DFT results

SrCu2Sb2 [P-3m1] by DFT (r2SCAN) -> calculated E_g 0.00 eV; vs experiment: SrCu2Sb2 (P4/nmm): band gap = 0 eV (a metal, no gap)